First-principles data

According to LDA, a sheet of TaMoSe4 (+1% uniaxial strain in its plane, at right angles to a shortest lattice vector) has a work function of 5.69 eV.
At the PBE+D3(BJ) level, monoclinic Zr3TaSe8 (#10) shows a formation energy of -1.20 eV per atom.
At the PET-MAD-S 1.6 (machine-learned potential) level, β-Si3N4 (#176) (uniaxial strain ε = +3% along [11-20]) shows a volume of 10.5 Å³ per atom. In the lab, unstrained Si3N4 (P63/m) shows a volume of 10.42 Å³/atom (diffraction).
At the GGA-PBE level, ZrTiSi2 (Pmn21) (-0.5% biaxial strain in the (001) plane) shows a density of states within about 0.2 eV of the Fermi level of 0.300 states/eV per atom, an energy relative to the unstrained cell of 0.879 meV/atom and a mean in-plane stress, positive in tension of -1.571 GPa.
According to PBE+D4, KBiS2 (R-3m) (P2/m order with 50% unlike pairs) (remark: doubtful: it includes the strain energy of another functional's geometry) has an energy relative to the R-3m order of -0.003 meV/atom.
At the SCAN level, monoclinic TaTi2SnSe8 (#10) shows a calculated band gap of 0.00 eV.
According to GGA-PBE, C54 TiSi2 (uniaxial strain ε = +3% along [001]) (remark: doubtful) has an energy relative to the unstrained cell of 14.15 meV/atom.
According to GGA-PBE, full-Heusler MnCo2Si (at p = 7.5 GPa) has a volume of 10.9 Å³ per atom. Measurements on MnCo2Si (Fm-3m) at ambient pressure find a volume of 11.09 Å³/atom (diffraction).
At the PET-OMAD-S (machine-learned potential) level, monoclinic Hf5ZrN6 (#12) (-3% biaxial (001) strain at constant perpendicular cell length) shows an energy relative to the unstrained cell of 39.20 meV/atom and a mean in-plane stress, positive in tension of -19.40 GPa.
According to PET-OMat-S (machine-learned potential), orthorhombic K2CoTiO4 (#25) (at p = 12 GPa) has a volume of 11.6 Å³ per atom.
According to optB88-vdW, cubic RbPb2O6I (#225) has a calculated band gap of 1.88 eV.
At the GGA-PBEsol level, Si5GeN8 (Cc) shows a formation energy of -1.09 eV per atom.
According to GGA-PBE, monoclinic ZrSe2 (#14) has a volume of 24.1 Å³ per atom.
At the GGA-PBEsol level, rhombohedral Bi2RuAlO6 (#148) shows a density of 9.295 g/cm³, a mean distance to the nearest neighbour of 2.020 Å, a lattice constant a of 5.590 Å, a lattice constant c of 12.71 Å and a mean distance from the Al site to its 6 nearest neighbours of 1.912 Å.
According to rev-vdW-DF2, tetragonal InGaScAs3 (#107) has a density of states within about 0.2 eV of the Fermi level of 0.405 states/eV per atom.
At the GW (G0W0@LDA) level, tetragonal PbTiO3 (P4mm) shows a calculated band gap of 3.42 eV.
At the LDA level, trigonal GaAlAsSb (#156) (uniaxial strain ε = -0.8% along [0001]) shows an energy relative to the unstrained cell of 0.619 meV/atom and a uniaxial stress, positive in tension of -1.008 GPa.
According to GFN1-xTB (tight binding), Ga3P2As (I-4m2) (on the lattice of In3P2As) has a bulk modulus of 28 GPa.
At the GGA-PBEsol level, cubic Cs2SnI6 (#225) (uniaxial strain ε = -2% along [001]) (remark: without LO-TO splitting) shows a highest zone-center phonon frequency of 159 cm⁻¹.
At the HSE06@PBE level, a two-dimensional (2D) nanosheet of HfSSe (uniaxially strained by +0.8% along a shortest lattice vector) shows a calculated band gap of 1.55 eV.
According to GGA-PBEsol, monoclinic Cu2InGaO4 (#10) has an elastic Debye temperature of 395.8 K.
At the WC level, RuRhAl2 (Fm-3m) shows a calculated band gap of 0.00 eV.
At the LDA level, hexagonal MnIn2TiO6 (#187) (uniaxial strain ε = -2% along [11-20]) shows a net magnetic moment of 0.35 μB per atom.
According to optB88-vdW, Lu2S3 (R-3c) has a calculated smallest direct gap of 2.730 eV.